Simulation summary

Sb₂ScAlO₆ (space group R3m); PBEsol; static dielectric constant ε0 15.3
In₃CoNi₂ (space group Cmmm), lattice parameters set to Ni₂AuIn₃ values; PBEsol; electronic density of states near the Fermi level (within about 0.2 eV) 1.024 states/eV per atom; spin polarization around the Fermi energy -41.73 %; largest atomic spin magnetic moment 0.671 μB; isotropically averaged Drude plasma energy 3.970 eV; orientationally averaged ρλ figure of merit 13.18 10⁻¹⁶ Ω m²
Al₃BP₄ (space group Pmm2); GFN1-xTB (tight binding); cell volume per atom 19.0 Å^3/atom
CaAs₂O₆ (space group P-31m); r2SCAN; mass density 4.568 g/cm3; nearest-neighbor distance averaged over all atoms 1.898 Å; cell length a 4.848 Å; c lattice constant 5.108 Å; ⟨d⟩ from the Ca site to its 6 NNs 2.379 Å; vs expt.: a = 4.82, c = 5.07 Å
InTi₂N (space group R-3m); SOGGA; calculated VBM–CBM gap 0.00 eV; vs expt.: InTi2N (Cr2AlC type, P63/mmc): band gap 0 eV (a metal, no gap)
Al3Zr (space group P4/mmm); PBEsol; formation energy -0.17 eV/atom; vs expt.: Al3Zr (D023 tetragonal (tI16), I4/mmm): formation enthalpy -206.4 kJ/mol, or -0.5348 eV/atom (298 K, solution calorimetry in liquid Al)
LaRb₂CsI₆ (space group R3); DD-RSH-CAM; calculated VBM–CBM gap 6.41 eV
AlMo₃Zr₃Ta (space group R3); PBEsol (remark: without LO-TO splitting); highest optical phonon frequency at Γ 293 cm⁻¹
AlZnCuPd (space group P4mm); LDA; electronic density of states near the Fermi level (within about 0.2 eV) 0.286 states/eV per atom; ⟨vF⟩ 9.734 10⁵ m/s
ZnCd₃S₃Se (space group R3m); PBEsol (remark: doubtful); static dielectric constant ε0 10.1
AlGa₂InSb₄ (space group Amm2); r2SCAN; calculated Eg^dir 0.411 eV
Al₃PAs₂ (space group Imm2); HSE06; calculated VBM–CBM gap 2.13 eV
SnCaSeTe (space group Pmm2), lattice parameters set to SrSnSeTe values; OFR2; calculated Eg^dir 0.690 eV
Ga₅B₃As₈ (space group R3m); GW (G₀W₀@PBE); calculated Eg^dir 0.864 eV
Ti3Mo2Al (space group P4/mmm); HSEsol; cell volume per atom 15.6 Å^3/atom
Li3RhO4 (space group Cmmm), -2% biaxial strain in the (010) plane; PBEsol+DMFT; calculated VBM–CBM gap 0.00 eV
ordered Sc₀.₇₅In₀.₂₅N (space group P4/mmm); HSE06; calculated VBM–CBM gap 1.39 eV
MgSrBa (space group Imma); PBEsol; formation energy 0.02 eV/atom
W₂TaTi (space group Pmmm); PBEsol; lowest Γ-point phonon frequency excluding acoustic modes (imaginary reported as negative) 127.6 cm⁻¹; EPC constant λ 0.746; 300 K electron mean free path 4.166 nm
Zr₂HfSSe₅ (space group P3m1); r²SCAN+D3(BJ); cell volume per atom 24.9 Å^3/atom
Sr₅BaSSe₃Te₂ (space group Cm), under uniaxial strain of -2.4% in the [100] direction; DD-RSH-CAM; calculated Eg^dir 3.380 eV
Ca2Zn3O5 (space group R3m); HSE06; cell volume per atom 14.1 Å^3/atom
Y2O2Se (space group P-3m1), -3% uniaxial strain along [11-20]; PET-OMAD-S (machine-learned potential); energy relative to the unstrained structure 7.233 meV atom⁻¹; σ (uniaxial, tension positive) -4.606 GPa
MoNb (space group Pm-3m); LDA; bulk elastic modulus 243 GPa
GaRhV₆ (space group Pm-3); PBEsol (remark: without LO-TO splitting); highest optical phonon frequency at Γ 284 cm⁻¹
HfTe (space group I4₁md); PBEsol; cell volume per atom 22.7 Å^3/atom
Sb₂S₂Se (space group R-3m), biaxially strained by -0.75% in the (0001) plane; rVV10; calculated VBM–CBM gap 0.32 eV; vs expt.: Sb2S2Se (alloy, Pnma): band gap 1.42 eV (film, optical transmission)
Rb3K3TeS2Se3 (space group R3), +0.75% uniaxial strain along [1-100]; PBEsol; lowest Γ-point phonon frequency excluding acoustic modes (imaginary reported as negative) 28.13 cm⁻¹
AlMoTi₄ (space group P4/mmm); r²SCAN+rVV10; formation energy -0.16 eV/atom
AlSiTe (space group R-3m), +1.5% shear deformation between [1-100] and [0001]; HLE17; calculated Eg^dir 1.733 eV
In₂ScN₃ (space group Cmc2₁); PBEsol; hole eff. mass (directional harmonic avg.) 0.777 m₀; G_VRH 49.33 GPa; isotropic Young's modulus in the Voigt–Reuss–Hill (VRH) scheme 132.4 GPa; VRH Poisson's ratio 0.342; longitudinal acoustic velocity (polycrystalline average) 5.932 km s⁻¹
LiLuNiSn (space group F-43m), -1% biaxial strain in the (001) plane; HSE06; cell volume per atom 16.5 Å^3/atom